{"compound": "ordered Ga0.5Al0.5Sb", "space_group": "P3m1, trigonal", "system": "neutral Ga vacancy, 36-atom supercell, referenced to the pure elements", "method": "PET-MAD-S 1.6 (machine-learned potential)", "formation energy [eV]": 2.6}
{"compound": "RhCo", "space_group": "R-3m, rhombohedral", "method": "PBEsol", "lattice constant a [Å]": 2.601, "lattice constant c [Å]": 24.93, "density [g/cm³]": 11.04, "mean distance to the nearest neighbour [Å]": 2.495, "shortest distance between two atoms [Å]": 2.420}
{"compound": "ordered Ga0.5Al0.5P", "space_group": "P3m1, trigonal", "system": "(11-20) surface plane, film thickness 9.6 Å", "method": "r²SCAN", "ionization potential [eV]": 5.9}
{"compound": "CdHgZnSe3", "space_group": "P3m1", "system": "(11-20) surface, 10.5 Å film", "method": "PBEsol", "calculated band gap [eV]": 0.9}
{"compound": "titanium disulphide (TiS2)", "space_group": "I-42d, tetragonal", "system": "(110) surface plane, film thickness 5.7 Å", "measured": "bulk TiS2 (1T, P-3m1): band gap 0.17 eV", "method": "PBE", "remark": "doubtful: the cells may differ in a second way, such as a distortion that only some of them made, so their differences needn't come from the stated change", "calculated band gap [eV]": 1.2}
{"compound": "In5P2As2Sb", "space_group": "Imm2, orthorhombic", "system": "(100) surface plane, film thickness 4.4 Å", "method": "MACE-MPA-0+D3(BJ) (machine-learned potential)", "surface energy [J/m2]": 0.6}
{"compound": "Co2NiSi6", "space_group": "P-3m1", "system": "(10-10) surface, 9.8 Å film", "method": "PBE", "remark": "doubtful: it includes the strain energy of another functional's geometry", "surface energy [J/m2]": 1.8}
{"compound": "tetragonal yttrium dicarbide", "system": "(100) surface plane, film thickness 7.2 Å", "method": "r²SCAN", "mean distance to the nearest neighbour [Å]": 1.688, "distance between the film's outermost nuclei [Å]": 5.682, "shortest distance between two atoms [Å]": 1.281}
{"compound": "SnGeSi4", "space_group": "P-1, triclinic", "system": "neutral Si-on-Ge antisite defect, 36-atom supercell, referenced to the pure elements", "method": "PET-OMAD-S (machine-learned potential)", "formation energy [eV]": 0.0}
{"compound": "manganese monotelluride (MnTe)", "space_group": "P6_3/mmc, hexagonal", "system": "(11-20) surface plane, film thickness 8.1 Å", "method": "PBEsol", "density of states within about 0.4 eV of the Fermi level [states/eV per atom]": 1.026, "spin polarisation near the Fermi level [%]": -30.32, "largest spin moment on one atom [μB]": 2.995}
{"compound": "MoSTe", "space_group": "Cm", "system": "sheet, 2 layers", "method": "PBE", "remark": "doubtful", "electron affinity [eV]": 3.6}
{"compound": "LaY", "space_group": "P6_3/mmc, hexagonal", "system": "(10-10) surface plane, film thickness 9.6 Å", "measured": "bulk LaY (phase not stated): band gap 0 eV (a metal, no gap)", "method": "PBEsol", "calculated band gap [eV]": 0.0}
{"compound": "CaF2-type cobalt disilicide", "system": "(110) surface plane, film thickness 5.7 Å", "method": "PBE", "mean distance to the nearest neighbour [Å]": 2.298, "distance between the film's outermost nuclei [Å]": 3.811, "shortest distance between two atoms [Å]": 2.282}
{"compound": "SnPbS2", "space_group": "P4/mmm, tetragonal", "system": "(110) surface plane, film thickness 14.6 Å", "method": "r²SCAN", "electron affinity [eV]": 3.5}
{"compound": "Cs2Pb2ICl3Br2", "space_group": "Fmmm", "method": "PBEsol", "electron effective mass [m_e]": 0.20}
{"compound": "body-centered cubic elemental lithium", "method": "PBE", "density of states within about 0.4 eV of the Fermi level [states/eV per atom]": 0.490}
{"compound": "BiSbSeTe2", "space_group": "R3m, rhombohedral", "system": "sheet, 1-layer", "method": "LDA", "remark": "doubtful", "ionization potential [eV]": 5.4}
{"compound": "GaAlN2", "space_group": "P4/mmm", "system": "(110) surface, 16.6 Å film", "method": "PET-MAD-S 1.6 (machine-learned potential)", "surface energy [J/m2]": 1.3}
{"compound": "monoclinic double perovskite barium neodymium niobate", "space_group": "C2/m, monoclinic", "method": "r²SCAN", "largest spin moment on one atom [μB]": 2.680}
{"compound": "CsRbTeBr6", "space_group": "F-43m, cubic", "system": "neutral Te vacancy, 36 atoms per supercell", "method": "r²SCAN", "net spin moment of the cell [μB]": 2, "largest spin moment on one atom [μB]": 0.577}
{"compound": "zinc blende ZnS", "space_group": "F-43m, cubic", "system": "(110) surface plane, film thickness 5.7 Å", "measured": "ionisation energy 7.5 eV ((110) face, photoemission)", "method": "r²SCAN", "ionization potential [eV]": 6.2}
{"compound": "CaFe2PAs", "space_group": "I4mm", "system": "(100) surface, 5.9 Å film", "method": "PBE", "remark": "doubtful", "surface energy [J/m2]": 1.6}
{"compound": "LaAu2", "system": "(110) film, roughly 8 Å in thickness, outermost Au sites occupied by Pd", "method": "PBE", "density of states within about 0.2 eV of the Fermi level [states/eV per atom]": 0.609}
{"compound": "arsenious sulfide (As2S3)", "space_group": "C2/m, monoclinic", "system": "neutral S vacancy (site 3 of 3), As-rich limit, 30-atom supercell", "method": "MACE-MPA-0+D3(BJ) (machine-learned potential)", "formation energy [eV]": 0.7}